Calculated properties

PBE run on NiSi (Pmmn), -2.4% uniaxial strain along [010] finished: volume = 11.8 Å3/atom; vs expt.: unstrained NiSi (Pnma): volume = 12.10 Å³/atom (diffraction)
PBE run on Sc2AlN3 (scandium aluminum nitride) (I4/mmm, #139), +3% strain applied along the [110] axis finished: volume = 10.8 Å3/atom
PBEsol run on ordered Cd0.5Zn0.5S (P3m1, #156) finished: volume = 21.9 Å3/atom
rev-vdW-DF2 run on InAlB2N4 (P-6m2, #187) finished: volume = 12.7 Å3/atom
PBEsol run on Sn2GeAl5 (P3m1, #156) finished: volume = 22.1 Å3/atom
PET-MAD-S 1.6 (machine-learned potential) run on ScAlN2 (I41/amd), at 9 GPa finished: volume = 9.5 Å3/atom
TPSS run on Pb2ZrNbO6 (lead zirconium niobium oxide) (P4/mmm, #123), +1% strain applied along the [001] axis finished: volume = 14.1 Å3/atom
LDA run on fcc Co finished: volume = 10.1 Å3/atom; vs expt.: volume = 11.13 Å³/atom (diffraction)
PBE run on Fe3Co2Ni intermetallic (P4/mmm, #123), +3% biaxial strain parallel to (001) finished: volume = 11.7 Å3/atom
LDA run on TaZr3C4 (tantalum zirconium carbide) (P-6m2, #187) finished: volume = 14.2 Å3/atom
PET-OMat-S (machine-learned potential) run on Sb6Al2N7P (Cm) finished: volume = 17.0 Å3/atom
PBE+D3(BJ) run on Al4Se3S (P3m1), +1.6% biaxial strain in the (0001) plane finished: volume = 24.3 Å3/atom
PET-MAD-S 1.6 (machine-learned potential) run on Al2Cu (C2/m) finished: volume = 14.2 Å3/atom; vs expt.: Al2Cu (I4/mcm): volume = 14.96 Å³/atom (diffraction)
rigid-ion Morse (force field) run on GeSi2O6 (C222, #21), -2% biaxial strain parallel to (100) finished: volume = 14.6 Å3/atom
MEAM (force field) run on MnFeNi2 intermetallic (Imm2, #44), -1% biaxial strain parallel to (100) finished: volume = 11.5 Å3/atom
PBEsol run on chalcopyrite CuInTe2, +1.5% biaxial strain parallel to (100) finished: volume = 29.9 Å3/atom; vs expt.: unstrained CuInTe2 (I-42d): volume = 29.33 Å³/atom (diffraction)